formula  space group  system  theory  computed E_gap [eV]  lab value
Ba4PBiO  I4mm, tetragonal  under +1.5% shear between [100] and [001]  HSEsol  1.03  -
SnTiO3  P2_1/m, monoclinic  -  HSE06  3.05  SnTiO3 (R-3): band gap 1.82 eV (powder, diffuse reflectance)
CsCl-type RhIn  Pm-3m, cubic  +1.6% (110) biaxial strain  LDA  0.00  -
NbCu  Pmmn, orthorhombic  -  PBEsol+DMFT  0.00  -
MgCdZn4O6  Pmm2  -  DD-RSH-CAM  3.45  -
W2V4C5Si  P3m1, trigonal  -  HSE06  0.00  -
ordered W0.625Mo0.375  Im-3m, cubic  at the lattice parameters of Ta5Mo3  HSE06  0.00  -
Y2Sc2AlN5  Immm, orthorhombic  -  SCAN  0.72  -
Gd2Si2O7  C2/m, monoclinic  at a pressure of 5 GPa  HSE06  6.39  -
CoNi2Ga  P4/mmm, tetragonal  -2% [001] uniaxial strain  HSE06  0.00  -
Ba6Sn2PbGe3  C2, monoclinic  -  HISS  0.00  -
Y2InGe  Amm2  -  r2SCAN+SOC  0.00  -
Hf2ZrGa3Al6  Fmmm, orthorhombic  at a pressure of 6 GPa  HSE06  0.00  -
Co3In2Ge  Cmmm, orthorhombic  -  HSE06  0.00  -
Ba2CaZnO4  Cmmm  -  GW (G0W0 from r2SCAN)  2.50  -
MgZnSe2  P-4m2  +2.25% biaxial strain in the (001) plane  mBJ  3.08  -